Simulation summary

Q: What does DFT (LDA) give for InNaO (No. 123) (+1.2% equibiaxial strain in (001))?
A: The volume is 16.2 Å³ per atom.

Q: What does LAK give for KLaBi (No. 139)?
A: The calculated band gap is 0.00 eV.

Q: What does AM05 give for RuFe3C4 (No. 146) (remark: doubtful: the gap is so narrow that the bands may be inverted)?
A: The hole mass (harmonic mean over directions) is 1.529 m_e.

Q: What does optB88-vdW give for WIrO4 (Cmmm) (-0.8% uniaxial strain along [010])?
A: The density of states within about 0.2 eV of the Fermi level is 0.300 states/eV per atom, the energy relative to the unstrained cell is 0.973 meV/atom and the uniaxial stress, positive in tension is -3.013 GPa.

Q: What does DFT (r2SCAN) give for SnGeSi6 (R3m)?
A: The volume is 22.0 Å³ per atom.

Q: What does rev-vdW-DF2 give for GeY2Sb2Te7 (No. 156) (-3% equibiaxial strain in (0001))?
A: The volume is 30.8 Å³ per atom.

Q: What does DFT (r2SCAN) give for RuNbO4 (No. 65)?
A: The net magnetic moment is 0.21 μB per atom.

Q: What does WC give for BaK2S2 (P-3m1) (+1% uniaxial strain along [11-20], other dimensions held)?
A: The mean electron effective mass is 0.32 electron masses.

Q: What does rev-vdW-DF2 give for an ultrathin sheet of Ge4S3Se (using the Sn4S3Se cell parameters)?
A: The calculated band gap is 1.30 eV.

Q: What does DFT (PBEsol) give for Sr2TiSnO6 (Fm-3m) (on the lattice of Ba2TiSnO6) (remark: without LO-TO splitting)?
A: The highest zone-center phonon frequency is 759 cm⁻¹.

Task: estimate the DFT (PBEsol) result for NiCu5Al2 (No. 166) (-2% equibiaxial strain in (11-20)).
Answer: volume 11.5 Å³ per atom

Task: estimate the DFT (PBE) result for cubic ZnS (-2% equibiaxial strain in (111)).
Answer: lowest optical phonon at the zone centre (negative if imaginary) 270.4 cm⁻¹, mean electronic relative permittivity 5.918, long-wavelength refractive index (mean over directions) 2.433 and birefringence (extraordinary less ordinary index) 0.039
In the lab, unstrained ZnS (wurtzite, P63mc) shows a size of the birefringence of 0.004 (single crystal, at 1400 nm). In the lab, unstrained ZnS (zincblende, F-43m) shows an electronic permittivity of 5.14 and a refractive index of 2.4 (300 K).

Q: What does DFT (PBE) give for LiCo4Ge6 (No. 121)?
A: The volume is 14.9 Å³ per atom.

Q: What does DFT (PBE) give for BaTiS2H2 (Pmm2) (on the lattice of BaTiSe2H2)?
A: The mean distance to the nearest neighbour is 2.248 Å and the mean distance from the S site to its first shell of neighbours is 2.795 Å.

Q: What does DFT (PBEsol) give for W2Mo2BP (P21) (+1% uniaxial strain along [100])?
A: The density of states within about 0.4 eV of the Fermi level is 0.547 states/eV per atom, the energy relative to the unstrained cell is 1.512 meV/atom and the uniaxial stress, positive in tension is 3.545 GPa.

Q: What does DFT (PBEsol) give for high quartz (SiO2) ((0001) plane strained biaxially by +3%, remaining dimensions unchanged)?
A: The mean electron effective mass is 0.51 electron masses.
As measured, SiO2 (amorphous) has an electron mass of 0.5 m_e (film, tunnelling effective mass, thermally grown thin oxide, Fowler-Nordheim tunnelling).

Q: What does DFT (PBEsol) give for cubic CdIn2S4?
A: The lattice constant a is 10.84 Å, the density is 4.912 g/cm³ and the mean distance to the nearest neighbour is 2.546 Å.
In experiments on CdIn2S4 (Fd-3m), a = 10.797 Å and the density is 5 g/cm³.

Task: estimate the DFT (LDA) result for Sr2ZrNbO6 (No. 123).
Answer: lattice constant a 5.721 Å, lattice constant c 4.045 Å, density 5.710 g/cm³ and mean distance to the nearest neighbour 2.171 Å

Q: What does DFT (PBE) give for NbGe3 (Pm-3n)?
A: The lattice constant a is 5.177 Å, the density is 7.437 g/cm³ and the mean distance to the nearest neighbour is 2.665 Å.

Task: estimate the DFT (PBEsol) result for Pb2Ag2CTe (No. 187) (using the Ba2Ag2CTe cell parameters).
Answer: mean distance to the nearest neighbour 2.761 Å and mean distance from the Pb site to its 6 nearest neighbours 3.093 Å

Q: What does MACE-MPA-0+D3(BJ) (machine-learned potential) give for Sn5S8Se2 (P3m1)?
A: The formation energy is -0.52 eV per atom.

Q: What does rev-vdW-DF2 give for ZrSSe (No. 156)?
A: The volume is 23.8 Å³ per atom.

Q: What does HSE06@PBE give for InAlN2 (No. 33)?
A: The calculated smallest direct gap is 2.752 eV.
Measurements on Al0.5In0.5N (alloy, wurtzite, P63mc) find an optical gap of 2.56 eV (film, sputtered on sapphire, degenerate n-type 10^20-10^21 cm-3, Burstein-Moss shifted).

Q: What does DFT (PBEsol) give for an ultrathin sheet of GeBi2Te4 (biaxial strain ε∥ = +1%)?
A: The calculated smallest direct gap is 0.585 eV.

Task: estimate the DFT (PBEsol) result for Ni6AuHg (P-6m2) (+1.5% biaxial strain in the (11-20) plane).
Answer: density of states within about 0.2 eV of the Fermi level 1.422 states/eV per atom, spin polarisation near the Fermi level -66.21 %, largest spin moment on one atom 0.429 μB, energy relative to the unstrained cell 4.488 meV/atom and mean in-plane stress, positive in tension 4.078 GPa

Q: What does PBE+U give for MnGeVO4 (No. 24)?
A: The largest spin moment on one atom is 4.610 μB.

Q: What does mBJ give for TiSi2O6 (No. 21) (remark: doubtful)?
A: The hole mass (harmonic mean over directions) is 2.946 m_e.

Q: What does DFT (PBE) give for C15 Au2Bi (external pressure of 1.5 GPa)?
A: The lattice constant a is 8.044 Å, the density is 15.39 g/cm³, the mean distance to the nearest neighbour is 3.008 Å, the shortest distance from Bi to its first shell of neighbours is 3.335 Å, the longest distance from Bi to its first shell of neighbours is 3.483 Å and the change in volume is -1.408 %.
Experiment gives Au2Bi (maldonite (Cu2Mg type), Fd-3m) at ambient pressure a density of 15.891 g/cm³ (298 K, X-ray diffraction). Experiment gives Au2Bi (maldonite, Fd-3m) at ambient pressure a = 7.98 Å.

Q: What does DFT (PBEsol) give for Pt2Ni2GeSi3 (No. 6) (-1.6% equibiaxial strain in (001))?
A: The density of states within about 0.2 eV of the Fermi level is 0.259 states/eV per atom, the energy relative to the unstrained cell is 6.309 meV/atom and the mean in-plane stress, positive in tension is -4.657 GPa.

Q: What does DFT (PBEsol) give for LiCuSi (No. 189)?
A: The bulk modulus is 86 GPa.

Q: What does DFT (PBE) give for TiWC (No. 156)?
A: The density of states within about 0.2 eV of the Fermi level is 0.328 states/eV per atom and the mean Fermi velocity is 2.194 10⁵ m/s.

Task: estimate the PBE+D3(BJ) result for Ge3S2Se4 (No. 156).
Answer: density 5.180 g/cm³, mean distance to the nearest neighbour 2.511 Å, lattice constant a 3.535 Å, lattice constant c 17.71 Å and mean distance from the Ge site to its 6 nearest neighbours 2.521 Å